DFT results

Within LDA, ordered Ba$_{0.5}$Sr$_{0.5}$Al$_{2}$O$_{4}$ [P-31m] is found to have a mean electron effective mass of 0.40 m_e.
Within GFN1-xTB (tight binding), W3MoS3Se5 [P3m1] (remark: doubtful: it relaxed to a cell whose proportions differ from the given one's by over 8%) is found to have a volume of 18.2 Å³/atom.
ZrHf$_{2}$Ca$_{3}$N$_{6}$ [C2/m] was studied in SOGGA (remark: doubtful), where its mean electron effective mass equals 0.24 m_e.
MgCaSe$_{2}$ [Cmcm] was studied in LDA, where its static dielectric constant equals 20.4.
FeGa2 [Fddd] was studied in GGA-PBEsol, where its shear modulus (Hill average) equals 79.31 GPa, its Young's modulus (Hill average) equals 203.7 GPa, its highest zone-centre vibration of the computed cell equals 311.6 cm⁻¹, its Poisson's ratio (Hill average) equals 0.284, its longitudinal speed of sound in a polycrystal equals 5.564 km/s and its transverse speed of sound in a polycrystal equals 3.055 km/s.
K2PBr5 [I4mm] was studied in DD-RSH-CAM, where its calculated band gap equals 4.32 eV.
HgS [P42/mnm] was studied in r²SCAN, where its lattice constant a equals 7.213 Å, its lattice constant c equals 4.227 Å, its density equals 7.027 g/cm³ and its mean distance to the nearest neighbour equals 2.518 Å. Experimentally, HgS (phase not stated) has a density of 7.73 g/cm³.
InGa2PSb2 [P3m1] (at 6 GPa) was studied in PET-OMat-S (machine-learned potential), where its volume equals 26.1 Å³/atom.
Within EAM (force field), Cu$_{2}$Au$_{4}$Ni [I4/mmm] is found to have an elastic constant C44 of 59.38 GPa, a Poisson's ratio (Hill average) of 0.383, a longitudinal speed of sound in a polycrystal of 3.310 km/s, a transverse speed of sound in a polycrystal of 1.441 km/s and an elastic Debye temperature of 193.4 K.
Cu2ZnSiS2Te2 [C2] (-0.75% biaxial strain in the (001) plane) was studied in r²SCAN, where its energy relative to the unstrained cell equals 0.844 meV/atom and its mean in-plane stress, positive in tension equals -0.832 GPa.
SiO2 [P-3m1] was studied in rev-vdW-DF2, where its volume equals 9.5 Å³/atom. In experiments on SiO2 (P3221), the volume is 12.56 Å³/atom (298 K, diffraction).
Within GGA-PBEsol, Ca2MgN2 [C2/m] (+1% biaxial strain in the (001) plane) is found to have a lowest optical phonon at the zone centre (negative if imaginary) of 146.9 cm⁻¹.
Within r2SCAN+SOC, HfBe2 [P6/mmm] is found to have a calculated band gap of 0.00 eV.
Within mTASK, delafossite AgAlO2 [R-3m] (at 3 GPa) is found to have a calculated band gap of 2.31 eV. In experiments on AgAlO2 (3-layer polytype, R-3m) at ambient pressure, the band gap is 3.2 eV (powder, diffuse reflectance).
Within GGA-PBEsol, HgAgPS$_{4}$ [Pc] is found to have a hole mass (harmonic mean over directions) of 0.794 m_e, a shear modulus (Hill average) of 17.50 GPa, a Young's modulus (Hill average) of 45.04 GPa, a Poisson's ratio (Hill average) of 0.287, a longitudinal speed of sound in a polycrystal of 3.350 km/s and a transverse speed of sound in a polycrystal of 1.832 km/s.
Within DD-r2SCANH, CdBeSeTe [Pmm2] is found to have a calculated band gap of 2.21 eV.
Within GGA-PBEsol, W$_{2}$RuN$_{3}$ [Cm] is found to have a phonon-limited resistivity at 300 K of 45.9 μΩ cm.
Within HSE, YK$_{2}$O$_{6}$I [Fm-3m] (+2% isotropic strain within the (001) plane) (remark: without LO-TO splitting) is found to have a highest zone-center phonon frequency of 790 cm-1.
Within BEEF-vdW, W2VC2Si [Cm] (remark: doubtful: it includes the strain energy of another functional's geometry) is found to have a formation energy of 0.11 eV/atom.
Within GGA-PBEsol, ordered TaW$_{0.5}$Mo$_{0.5}$N$_{2}$ [Pmm2] is found to have a lowest optical phonon at the zone centre (negative if imaginary) of 75.68 cm⁻¹.
Within AM05, ZnAgMg [P-6m2] is found to have a volume of 17.1 Å³/atom.
TiAl2 [P6222] was studied in HSE, where its density of states within about 0.2 eV of the Fermi level equals 0.724 states/eV per atom.
HfBaAs$_{2}$O$_{8}$ [C2/m] (at 16 gigapascals) was studied in r²SCAN (remark: doubtful: two programs disagree under PBEsol), where its shortest distance from O to its first shell of neighbours equals 1.645 Å.
Within r²SCAN, Ge$_{3}$TiO$_{8}$ [Pmmm] is found to have a lowest optical phonon at the zone centre (negative if imaginary) of 122.8 cm⁻¹, a mean lattice thermal conductivity at 300 K of 26.23 W/(m K) and a mean lattice thermal conductivity at 300 K with a single isotope of each element of 27.01 W/(m K).